Calculated properties

formula	space group	case	method	remark	result	experiment
Al1 Au1 Mn2	No. 123	-	DFT (LDA)	doubtful: it includes the strain energy of another functional's geometry	E_f 0.13 eV/atom	-
ordered InAs0.5P0.5	No. 115	(001) biaxial strain, ε∥ = +2.4%, ε⊥ = 0	GFN1-xTB (tight binding)	-	energy difference ΔE with respect to the unstrained lattice 11.87 meV/atom; direction-averaged in-plane stress σip (positive for tension) 2.753 GPa	-
LuNbO4	Cmmm	-	DFT-PBE	-	E_f -3.04 eV/atom	-
LaBi2O4Cl	P4/mmm	-	PBEsol+D3(BJ)	-	me* 0.25 mₑ	-
P2 Sc1 Ta1	No. 164	-	DFT-PBEsol	-	ρ_calc 7.048 g/cm³; mean NN distance 2.527 angstrom	-
anatase titanium dioxide	No. 141	at a pressure of 4.5 GPa	GFN1-xTB (tight binding)	-	atomic volume 9.8 Å3/atom	TiO2 (I41/amd) at ambient pressure: volume = 11.35 Å³/atom (298 K, diffraction)
body-centered cubic lithium	-	-	RPBE	-	density of electronic states g(E) within roughly 0.2 eV on either side of the Fermi level 0.480 states/eV per atom; mean carrier speed at the Fermi energy 8.473 10⁵ m/s; VRH shear modulus G 4.30 GPa; isotropic Young's modulus in the Voigt–Reuss–Hill (VRH) scheme 11.65 GPa; elastic stiffness constant C11 14.41 GPa; elastic stiffness constant C12 12.79 GPa	shear modulus = 4 GPa (298 K, Hill average of elastic constants measured by nanoindentation), Young's modulus = 10.7 GPa (298 K, Hill average of elastic constants measured by nanoindentation), C11 = 13.4 GPa (single crystal, 298 K), C12 = 11.44 GPa (bcc, single crystal, 298 K)
Ir1 Ni6 Pt1 Si8	No. 6	-	DFT-PBEsol	-	computed bandgap 0.00 eV	-